Computed values

GGA-PBEsol gives rhombohedral LaOF in R3̄m, rhombohedral a formation energy of -3.88 eV/atom. In experiments on it, the formation enthalpy is -1211 kJ/mol (powder, 298 K, oxide melt drop solution calorimetry).

GGA-PBEsol predicts that the sodium platinum boride Na₃Pt₄B₂ in Amm2, orthorhombic (wavelength: 633, thickness: 10) has a least plasma energy over polarisations of 2.73 eV, a width of the clear window above the lowest plasmon of 0.41 eV, a reflectance at 633 nm of 28 %, a plasmonic quality −ε1/ε2 at 633 nm of 0.00, a lightness L* of 61 and a redness a* of 3.

r²SCAN+rVV10, averaged at 300 K gives the barium lead tin sulfide BaPb₃SnS₅ in R3m, rhombohedral a mean hole mass of 0.36 mₑ.

vdW-DF3-opt2 gives SnTaS2 in P63/mmc a density of 7.25 g/cm³, an energy above competing phases of -32 meV/atom and a states at Fermi level of 0.27 per eV per atom. As measured, it has a density of 7.31 g/cm³ (density from cell, neutron powder diffraction).

r²SCAN gives Ca₂Nb₃O₆I in P3̄c1, trigonal a magnetic moment of 0.00 μB/atom.

GGA-PBEsol predicts that ScTiGe in P4/nmm has a phonon-limited resistivity at 300 K along the best direction of 34.45 μΩ cm, a ratio of the highest to the lowest resistivity by direction of 3.96, a phonon-limited resistivity at 77 K by Ziman's formula of 5.35 μΩ cm, a rise of the phonon-limited resistivity with temperature at 300 K of 0.38 % per K, a Drude lifetime of the electrons at 300 K of 13.9 fs and a plasma energy in PBEsol of 2.77 eV.

r²SCAN gives the magnesium aluminum germanide MgAl₂Ge₂ in P3̄m1, trigonal a formation energy of -0.13 eV/atom.

r²SCAN gives the rubidium palladium telluride Rb₂Pd₃Te₄ in Fddd, orthorhombic (temperature: 300) a share of the heat-carrying phonons' scattering that is by four-phonon collisions at 300 K by the Boltzmann equation in r2SCAN of 17 % and a free path beyond which half of the heat is carried at 300 K by the Boltzmann equation in r2SCAN of 10.2 nm.

HSE gives K2Li3InO4 in P-1 a theoretical band gap of 4.17 eV.

r²SCAN gives ZnSnTa2O8 in P2 a formation energy of -2.56 eV/atom.

r²SCAN gives the lithium rhodium arsenide Li₂RhAs in F4̄3m, cubic a mean absorption of a small sphere in water from 700 to 1350 nm of 8.1 μm² per μm³ and a mean absorption of a small sphere in water from 400 to 700 nm of 43.8 μm² per μm³.

r²SCAN+rVV10 predicts that the thallium indium selenide TlInSe₂ in P6₃/mmc, hexagonal has a volume of 26.6 Å³/atom. When TlInSe2 (I4/mcm) is measured, the volume is 27.90 Å³/atom (diffraction).

r²SCAN+rVV10 predicts that CsCuCd3S4 in P3m1 has a density of 4.95 g/cm³ and a cohesive energy of 3.14 eV/atom.

HSE predicts that BiB₂O₄F in P3₂, trigonal has a static dielectric constant of 13.3.

r²SCAN, from the optical spectrum predicts that LiCuTi2O3 in P4/mmm (wavelength: 633, thickness: 10) has a plasma energy of the free electrons of 4.31 eV.

r²SCAN predicts that the sodium tin arsenide NaSn₂As₃ in P3̄m1, trigonal has a formation energy of -0.16 eV/atom.